When CaTe (Fm-3m) is measured, the volume is 31.93 Å³/atom (diffraction). Within PET-MAD-S 1.6 (machine-learned potential), rock-salt calcium telluride (Fm-3m) is found to have a V/N of 32.6 Å3/atom.
Within PBE+D3(BJ), MoVSSeTe<sub>2</sub> (P3m1) (SL with (m, n) = (2, 2)) is found to have a V/N of 20.9 Å3/atom.
Pb2 S1 Se2 Sn2 Te1 (P4/mmm) (superlattice, 3/3 stacking) was studied in rev-vdW-DF2, where its V/N equals 30.3 Å3/atom.
As measured, BiFeO3 (R3c) has a volume of 12.47 Å³/atom (295 K, diffraction). Within AM05, alpha-bismuth ferrite (remark: not the ground state) is found to have a V/N of 11.6 Å3/atom.
Within PBEsol, TiCoSi (Pnma) is found to have a V/N of 12.6 Å3/atom.
W2SSe3 (P3m1) was studied in PBE+D3(BJ), where its V/N equals 19.2 Å3/atom.
Zn<sub>2</sub>SeTe (P3m1) was studied in PET-OMat-S (machine-learned potential), where its V/N equals 26.6 Å3/atom.
GaAlN<sub>2</sub> (P3m1) (SL with (m, n) = (2, 2)) was studied in PBEsol, where its V/N equals 10.9 Å3/atom.
Within PBE, CuPt-ordered GaAlAs2 (R3m) is found to have a V/N of 23.8 Å3/atom.
Within PBE, TiWO<sub>4</sub> (Cmmm) is found to have a V/N of 11.1 Å3/atom.
Within PET-OMat-S (machine-learned potential), CsSnIBr2 (P4/mmm) is found to have a V/N of 44.0 Å3/atom.
Al<sub>2</sub>AsPS<sub>4</sub>Se<sub>4</sub> (P2) (SL with (m, n) = (1, 1)) was studied in PET-MAD-S 1.6+D3(BJ) (machine-learned potential), where its V/N equals 26.3 Å3/atom.